Calculated properties

V2HfSrO8 (space group C2/m, No. 12), under uniaxial strain of +0.75% in the [001] direction | DFT-r2SCAN | volume 15 Å³/atom
ordered Sn0.75Ge0.25O2 (space group P-4m2, No. 115) | PET-OMat-S+D3(BJ) (machine-learned potential) | volume 13 Å³/atom
Zn4HgCdSe2Te4 (space group P2, No. 3) | DFT-r2SCAN | volume 26 Å³/atom
AlP (space group P42/mnm, No. 136) | DFT-r2SCAN | volume 21 Å³/atom
TaTi3C4 (space group Cmmm) | SCAN+rVV10 | volume 10 Å³/atom
In2Cd2Zn3S8 (space group F222, No. 22) | DFT-PBEsol | volume 23 Å³/atom
LaFClI (space group R3m, No. 160), (0001) plane strained biaxially by -0.75% | PET-MAD-S 1.6+D3(BJ) (machine-learned potential) | volume 27 Å³/atom
AuLiF4 (space group I4/mcm, No. 140) | r2SCAN+D3(BJ) | volume 12 Å³/atom; vs observed: AuLiF4 (C2/c): volume 12.22 Å³/atom (diffraction)
Heusler SnCo2Sc, (001) plane strained biaxially by +1.5% | MS1 | volume 15 Å³/atom; vs observed: unstrained SnCo2Sc (Fm-3m): volume 14.81 Å³/atom (diffraction)
TaScMg2O6 (space group R3, No. 146), (0001) plane strained biaxially by +0.75% | r2SCAN+rVV10 | volume 11 Å³/atom
NbLuO4 (space group P4/nbm, No. 125) | r2SCAN+D3(BJ) | volume 12 Å³/atom
Sn2InNi3 (space group P6/mmm, No. 191), (0001) plane strained biaxially by -3% | SG4 | volume 16 Å³/atom
PtTa (space group P4/nmm, No. 129), (100) plane strained biaxially by +3% | optB88-vdW | volume 17 Å³/atom
La3YS6 (space group P3m1), -0.5% biaxial strain in the (11-20) plane | DFT-r2SCAN | volume 26 Å³/atom
InCaBr3 (space group Cmcm, No. 63) | DFT (LDA) | volume 29 Å³/atom
MnCo4Fe (space group P6/mmm, No. 191), under uniaxial strain of -2.4% in the [0001] direction | SevenNet-0 (machine-learned potential) | volume 11 Å³/atom
AlHgRbF6 (space group P312, No. 149) | SevenNet-l3i5 (machine-learned potential) | volume 18 Å³/atom
CuMoVTa (space group F-43m, No. 216) | DFT (LDA) | volume 14 Å³/atom
Al6AuAg3Sr2 (space group P-6m2, No. 187) | DFT-r2SCAN | volume 20 Å³/atom
KNa2InCl6 (space group R-3) | DFT-r2SCAN | volume 28 Å³/atom
ordered Al0.5Ga0.5N (space group Cmmm, No. 65) | MACE-MPA-0 (machine-learned potential) | volume 12 Å³/atom
GaZnPO (space group Pca21, No. 29) | DFT-r2SCAN | volume 16 Å³/atom
Ti3Cu2 (space group I4/mmm), at 4 GPa | DFT-r2SCAN | volume 14 Å³/atom
SnHgCuAgS4 (space group I-4, No. 82), (100) plane strained biaxially by +1.5% | vdW-DF2 | volume 26 Å³/atom